Simulation summary

cubic Laves phase Ir2Nd by r²SCAN → volume 18.6 Å³ per atom [experiment: volume 18.33 Å³/atom (diffraction)]
TaNb2C2 in R-3m by r²SCAN → density 10.07 g/cm³, energy above competing phases 31 meV/atom, cohesive energy 7.86 eV/atom, states at Fermi level 0.32 per eV per atom
GeRuV2 in Ama2 by r²SCAN → bulk modulus 221 GPa
Ca26CdO27 in Fm-3m by r2SCAN0 → formation energy -3.14 eV per atom
CoNb3Se8 in P2/m by r2SCAN+rVV10 → barrier to sliding 2.70 meV/Å², barrier to sliding, at the harder gap if there are two 2.70 meV/Å²
Cl7TeZr3 in P3m1 by r2SCAN+rVV10 → volume 27.9 Å³ per atom
Cu2InGaO4 in P-3m1, (10-10) surface by r²SCAN → adsorption energy of whole NH3 in r2SCAN -1.03 eV
Fe3Pt4 in I4/mmm by r²SCAN → bulk modulus 219 GPa
Ge2Pd5 in C2/c by r²SCAN → mean energy of a set of vacancies 0.88 eV
BaN20Nb15 in Cm by r²SCAN → bulk modulus 146 GPa
Al4O7Sn in Pmn21, point defect H_i by derived from HSE06, and from the study of a defect (r2SCAN, against HSE06's band edges) → formation energy of H⁺ at hydrogen's donor level 1.94 eV
CoF4Tl2 in I4/mmm by r²SCAN → density 7.69 g/cm³, energy above competing phases -4 meV/atom, cohesive energy 3.84 eV/atom
diindium trisulfide in R-3c by derived from HSE06, and from the study of doping limits (r2SCAN, against HSE06's band edges) → span between the two doping limits 1.80 eV
Gd2OsRe3 in P63/mmc by r²SCAN → formation energy -0.17 eV per atom
AuHf in P4/nmm by r²SCAN → formation energy -0.58 eV per atom
EuGe2-type calcium disilicide in P-3m1 by r2SCAN+rVV10 → shear modulus 39 GPa, Young's modulus 99 GPa
Co(H2PO2)Cl·H2O in Pbca by r²SCAN → barrier to sliding 7.01 meV/Å², barrier to sliding, at the harder gap if there are two 7.01 meV/Å²
BaBi2Pd2 (1 0 3) surface in P21/m by r²SCAN → surface energy 0.62 J/m²
Ta5Ge3 in P63/mcm by r²SCAN → volume 16.6 Å³ per atom
BiMgScSe4 in P2/m by r2SCAN+rVV10 → bulk modulus 54 GPa
Al2S8Zn5 in I-4m2 by G0W0 with spin-orbit coupling → calculated band gap 4.07 eV
Mn2Pd3 (1 0 0) surface in Cmmm by r²SCAN → surface energy 1.74 J/m²
Cu2MgS3SeSi in Cm by r²SCAN → density-of-states mass of the electrons 0.26 mₑ, density-of-states mass of the holes 1.95 mₑ, electrons' least distance to the next band, among the states near their edge 0.29 eV, electron mass in the lightest direction 0.25 mₑ, electron mass in the heaviest direction 0.31 mₑ, distance from the electrons' edge to the other spin's 0.00 eV
double perovskite MoO6Sr2Zn in I4/m by r²SCAN → binding energy of a hydrogen-like donor 54.3 meV, orbital radius of a hydrogen-like donor 3.9 Å, static permittivity that screens a point charge 34.3